Mg3Mn (Pm-3m, no. 221)
functional: PBEsol
remark: without LO-TO splitting
highest optical phonon frequency at Γ: 296 cm^-1

Sn2AuIn (Fm-3m, no. 225)
functional: PET-OMat-S (machine-learned potential)
remark: without LO-TO splitting
highest optical phonon frequency at Γ: 91 cm^-1

VFeSb (F-43m)
functional: LDA
remark: without LO-TO splitting
highest optical phonon frequency at Γ: 292 cm^-1

YSeH (P-6m2, no. 187), +1.5% biaxial strain in (0001), no Poisson relaxation
functional: PBE
remark: without LO-TO splitting
highest optical phonon frequency at Γ: 984 cm^-1

rock-salt HfC, uniaxial strain ε = +1% along [001]
functional: PBEsol
remark: without LO-TO splitting
highest optical phonon frequency at Γ: 472 cm^-1

rhombohedral perovskite KNbO3
functional: LDA
remark: without LO-TO splitting
highest optical phonon frequency at Γ: 561 cm^-1
experiment: highest zone-centre phonon = 600 cm⁻¹ (A1(TO) frequency)

LiCuAl2 (Fm-3m, no. 225)
functional: r2SCAN
remark: without LO-TO splitting
highest optical phonon frequency at Γ: 446 cm^-1

wurtzite InSb
functional: BLYP
remark: without LO-TO splitting
highest optical phonon frequency at Γ: 154 cm^-1
experiment: InSb (F-43m): highest zone-centre phonon = 179.5 cm⁻¹ (300 K, THz-TDS and far-FTIR reflectivity)

Mo2S2SeTe (P3m1), +1% biaxial strain in the (0001) plane, other dimensions held
functional: LDA
remark: without LO-TO splitting
highest optical phonon frequency at Γ: 433 cm^-1

TiBi (Fm-3m), on the lattice of ScBi
functional: MACE-MPA-0 (machine-learned potential)
remark: without LO-TO splitting
highest optical phonon frequency at Γ: 142 cm^-1

gray tin (Sn), uniaxial strain ε = +1.6% along [001]
functional: GFN1-xTB (tight binding)
remark: without LO-TO splitting
highest optical phonon frequency at Γ: 216 cm^-1
experiment: Sn (diamond cubic (alpha-Sn), Fd-3m): highest zone-centre phonon = 198 cm⁻¹ (film, 300 K, Raman spectroscopy)

TlGaSSe (R3m, no. 160)
functional: PBE
remark: without LO-TO splitting
highest optical phonon frequency at Γ: 243 cm^-1

L12 Ni3Fe, at 2.5 GPa
functional: EAM (force field)
remark: without LO-TO splitting
highest optical phonon frequency at Γ: 453 cm^-1

HgZnS2 (P3m1, no. 156), at 2 GPa
functional: PBEsol
remark: without LO-TO splitting
highest optical phonon frequency at Γ: 340 cm^-1

HgGaSeTe (P4/mmm)
functional: PET-OMAD-S (machine-learned potential)
remark: without LO-TO splitting
highest optical phonon frequency at Γ: 160 cm^-1

NbTe2, 2D sheet
functional: LDA
remark: without LO-TO splitting
highest optical phonon frequency at Γ: 278 cm^-1

InCuO (P-42m)
functional: PBEsol
remark: without LO-TO splitting
highest optical phonon frequency at Γ: 659 cm^-1

PtS2 (P-3m1, no. 164), uniaxial strain ε = +3% along [1-100]
functional: MACE-MPA-0+D3(BJ) (machine-learned potential)
remark: doubtful: it relaxed to a cell whose proportions differ from the given one's by over 8%; without LO-TO splitting
highest optical phonon frequency at Γ: 320 cm^-1
experiment: PtS2 (P-3m1): highest zone-centre phonon = 343 cm⁻¹ (film, Raman)

MgCd2Zn2O5 (R3m, no. 160)
functional: MACE-MPA-0 (machine-learned potential)
remark: without LO-TO splitting
highest optical phonon frequency at Γ: 545 cm^-1

MnCoPd (P3m1, no. 156)
functional: SevenNet-0 (machine-learned potential)
remark: without LO-TO splitting
highest optical phonon frequency at Γ: 350 cm^-1

Sr2AlBiO6 (P4/mmm)
functional: MACE-MPA-0 (machine-learned potential)
remark: without LO-TO splitting
highest optical phonon frequency at Γ: 725 cm^-1

HgCl (I4/mmm), on the lattice of HgBr
functional: PET-OMAD-S+D3(BJ) (machine-learned potential)
remark: without LO-TO splitting
highest optical phonon frequency at Γ: 258 cm^-1
experiment: unstrained HgCl (I4/mmm): highest zone-centre phonon = 270 cm⁻¹ (A1g symmetric Hg-Cl stretch, Raman)

Sc4AlGaN6 (C2/m, no. 12), under biaxial strain of +0.8% in the (001) plane
functional: PBEsol
remark: without LO-TO splitting
highest optical phonon frequency at Γ: 650 cm^-1

InS (P63/mmc, no. 194), fixed InSe cell
functional: SevenNet-0+D3(BJ) (machine-learned potential)
remark: without LO-TO splitting
highest optical phonon frequency at Γ: 278 cm^-1
experiment: unstrained InS (Pnnm): highest zone-centre phonon = 317.6 cm⁻¹ (single crystal, 300 K, Raman scattering)

CaCu5-type SrCu5, under biaxial strain of -3% in the (0001) plane
functional: PBEsol
remark: without LO-TO splitting
highest optical phonon frequency at Γ: 254 cm^-1

TlBiS2 (R-3m, no. 166), uniaxial strain ε = -3.6% along [11-20]
functional: r2SCAN
remark: without LO-TO splitting
highest optical phonon frequency at Γ: 250 cm^-1

In2O (Pn-3m, no. 224)
functional: PBE
remark: without LO-TO splitting
highest optical phonon frequency at Γ: 256 cm^-1

Ba3Ca3InBiO2 (P-4m2, no. 115)
functional: PBE
remark: without LO-TO splitting
highest optical phonon frequency at Γ: 345 cm^-1

Mg6S3SeTe2 (Pmm2, no. 25)
functional: MACE-MPA-0 (machine-learned potential)
remark: without LO-TO splitting
highest optical phonon frequency at Γ: 341 cm^-1

CaHBr (P4/nmm), +2% biaxial strain in the (001) plane
functional: PBE+D3(BJ)
remark: without LO-TO splitting
highest optical phonon frequency at Γ: 996 cm^-1

SnSiO4 (Ima2, no. 46)
functional: MACE-MPA-0 (machine-learned potential)
remark: without LO-TO splitting
highest optical phonon frequency at Γ: 1047 cm^-1

Hg2SbI (P3m1, no. 156)
functional: SevenNet-0 (machine-learned potential)
remark: without LO-TO splitting
highest optical phonon frequency at Γ: 90 cm^-1